Computed values

orthorhombic Pd2AgAuZn (Cmcm) / HSEsol / mean atomic volume: 15.1 Å³/atom
triclinic Ag3Hg2In3Te2Se6 (P1) / DFT (r2SCAN) / mean atomic volume: 29.8 Å³/atom
orthorhombic Ru2Ni3Si5 (Cmmm) / DFT-PBEsol / mean atomic volume: 11.6 Å³/atom
InGa2B2N5 (P1) / DFT-PBEsol (remark: doubtful: it relaxed to a cell whose proportions differ from the given one's by over 8%) / mean atomic volume: 9.4 Å³/atom
monoclinic In2BiO5 (C2/c) / MACE-MPA-0 (machine-learned potential) / mean atomic volume: 14.7 Å³/atom
trigonal CaAu2AgAl2 (P-3m1) / DFT (r2SCAN) / mean atomic volume: 19.7 Å³/atom
hexagonal TaRu5 (P-62m) / DFT (r2SCAN) / mean atomic volume: 14.3 Å³/atom
D019 Fe3Ge / DFT (r2SCAN) / mean atomic volume: 12.2 Å³/atom; vs expt.: volume = 12.21 Å³/atom (diffraction)
monoclinic Hf2ZnSi (P21/m) / DFT-PBEsol / mean atomic volume: 17.3 Å³/atom
tetragonal Ta4Cr3WN4 (I4mm) / hybrid DFT (HSE06) / mean atomic volume: 11.3 Å³/atom
monoclinic Cu3InP2O8 (C2/m) / DFT (r2SCAN) / mean atomic volume: 11.4 Å³/atom
monoclinic RbTlIn2I4 (P2/m) / DFT (r2SCAN) / mean atomic volume: 45.0 Å³/atom
orthorhombic TiGe2 (Pnma) / TPSS / mean atomic volume: 16.3 Å³/atom; vs expt.: TiGe2 (Fddd): volume = 15.97 Å³/atom (diffraction)
tetragonal Co2Pt3Cu (P4/mmm) / DFT-PBEsol / mean atomic volume: 13.1 Å³/atom
monoclinic Be2Ge2PAs3 (C2) / DFT-PBEsol / mean atomic volume: 19.0 Å³/atom
hexagonal Ti3Ta3GeSi2 (P-62m) / PET-MAD-S 1.6 (machine-learned potential) / mean atomic volume: 15.8 Å³/atom
monoclinic ZrTi3B2 (Cm) / DFT-PBEsol / mean atomic volume: 13.6 Å³/atom
cubic Rb2MnHgCl6 (Fm-3m) / DFT-PBEsol (remark: not the ground state) / mean atomic volume: 26.6 Å³/atom
monoclinic Mg3Zn2CdSe3Te3 (Cm) / PBEsol+D3 / mean atomic volume: 27.9 Å³/atom
monoclinic Hf2TiCrC4 (C2/m) / MACE-MPA-0 (machine-learned potential) / mean atomic volume: 10.9 Å³/atom
monoclinic CsCuAs (C2/m) / SevenNet-0 (machine-learned potential) / mean atomic volume: 32.3 Å³/atom
ZnSe (R3m) / DFT-PBEsol / mean atomic volume: 22.4 Å³/atom; vs expt.: ZnSe (F-43m): volume = 22.55 Å³/atom (diffraction)
ω-Ta / DFT (r2SCAN) / mean atomic volume: 18.5 Å³/atom; vs expt.: Ta (P-421m): volume = 18.41 Å³/atom (diffraction)
triclinic BaPtS6 (P-1) / PET-OMat-S+D3(BJ) (machine-learned potential) / mean atomic volume: 29.0 Å³/atom